Calculated properties

DFT-PBE predicts that a (110)-oriented surface of zinc-blende BiIn (9.5 Å thick film) has a calculated smallest direct gap of 0.266 eV.
DFT-PBEsol gives a (100)-oriented surface of CSi5 (space group I-4m2, #119) (slab thickness 3.6 Å, H-passivated) a calculated smallest direct gap of 0.823 eV.
HSE06@PBE predicts that the (010) surface of monoclinic ZrO2 (space group P21/c) (5.2 Å film) has a calculated smallest direct gap of 3.652 eV. In experiments on bulk ZrO2 (monoclinic, P21/c), the smallest direct gap is 5.3 eV (electron energy loss spectroscopy).
HSEsol predicts that a 2D slab of MoSTe (space group R3m, #160) (2L) has a calculated smallest direct gap of 0.884 eV.